First-principles data

NaLuO₂ [I4₁/amd], (001)-plane biaxial strain: +2.25% by PBE (remark: without LO-TO splitting) -> highest optical phonon frequency at Γ 446 1/cm
HgZnTe2 [R3m], +2.4% biaxial strain in the (11-20) plane by Stillinger-Weber (force field) (remark: without LO-TO splitting) -> highest optical phonon frequency at Γ 259 1/cm
wurtzite zinc(II) sulfide [P6₃mc] by PBEsol (remark: without LO-TO splitting) -> highest optical phonon frequency at Γ 337 1/cm; vs measured: ZnS (F-43m): highest zone-centre phonon 277 cm⁻¹ (Raman scattering at room temperature)
beryllium selenide [P4₂/mnm] by revPBE+D3(BJ) (remark: without LO-TO splitting) -> highest optical phonon frequency at Γ 588 1/cm; vs measured: BeSe (F-43m): highest zone-centre phonon 501 cm⁻¹ (film, Raman scattering)
LiAuB2C2 [P-3m1] by MACE-MPA-0 (machine-learned potential) (remark: doubtful: it relaxed to a cell whose proportions differ from the given one's by over 8%; without LO-TO splitting) -> highest optical phonon frequency at Γ 726 1/cm
K5NaS3 [P-62m] by SevenNet-0 (machine-learned potential) (remark: without LO-TO splitting) -> highest optical phonon frequency at Γ 265 1/cm
K5AgS3 [P-62m], -3% biaxial strain in the (0001) plane by PBEsol (remark: without LO-TO splitting) -> highest optical phonon frequency at Γ 283 1/cm
PNbS₄ [I4̄] by PBEsol (remark: without LO-TO splitting) -> highest optical phonon frequency at Γ 435 1/cm